Within DFT-HSE06, orthorhombic GeS is found to have a calculated least direct gap of 1.73 eV. In experiments on it, the smallest direct gap is 1.7 eV (single crystal, 20 K, photoreflectance). Ba3Ho2P4S16 [Pbcn] was studied in DFT-r2SCAN (remark: 4f levels left out), where its calculated least direct gap equals 2.77 eV. CsTa3O6(SeO3)2 [P-3m1] was studied in HSE06, corrected for spin-orbit coupling, where its calculated least direct gap equals 4.13 eV. Cs2AgVS4 [Fddd] (geometry optimized at the r²SCAN+rVV10 level) was studied in DD-RSH-CAM with spin-orbit coupling, where its calculated least direct gap equals 3.86 eV. spinel CdIn2O4 [Fd-3m] was studied in r2SCAN0, where its calculated least direct gap equals 3.76 eV. Within PBE0, LaCuOS [P4/nmm] (based on the r2SCAN crystal structure) is found to have a calculated least direct gap of 3.60 eV. As measured, it has a band gap of 3.1 eV (ZrCuSiAs type, direct). Within HISS, NaSmP2S6 [P21/c] (based on the r2SCAN crystal structure) (remark: 4f levels left out) is found to have a calculated least direct gap of 4.37 eV. AuI [P42/ncm] was studied in r2SCAN0, where its calculated least direct gap equals 4.12 eV.